DFT results

theta-Ga2Cu, with the lattice vectors of Al2Cu by PBEsol => mean nearest-neighbour (NN) spacing 2.491 angstrom, ⟨dNN⟩ (Ga site, 4-fold coordination) 2.491 angstrom
CaSc2FeO6 in R-3 by MACE-MPA-0 (machine-learned potential) => bulk modulus B0 76 GPa
ordered Sn0.5Ge0.5S in Cmc2_1 by LDA => direction-averaged hole mass mh (harmonic mean) 0.339 mₑ
HfZrPdP in P2_1/m by PBE => ρ 9.362 g cm⁻³, mean nearest-neighbour (NN) spacing 2.590 angstrom, unit-cell parameter a 5.441 angstrom, cell length b 3.710 angstrom, c lattice constant 7.630 angstrom, β angle of the conventional unit cell 110.3 °
Y5Fe4Si6 in Immm by PBE => maximum local spin moment 1.970 μB
In2TeSe, sheet by PBEsol+D3(BJ) (remark: doubtful) => ionisation energy 5.18 eV
alpha-Ga4GeO8 in C2/m, under biaxial strain of +1% in the (010) plane by GFN1-xTB (tight binding) => average volume per atom 11.7 Å³/atom; vs expt.: unstrained Ga4GeO8 (C2/m): volume = 10.84 Å³/atom (diffraction)
Cd2PI, atomically thin sheet, with the lattice vectors of Cd2AsI by PBE+D3(BJ) => calculated direct gap Eg,dir 0.568 eV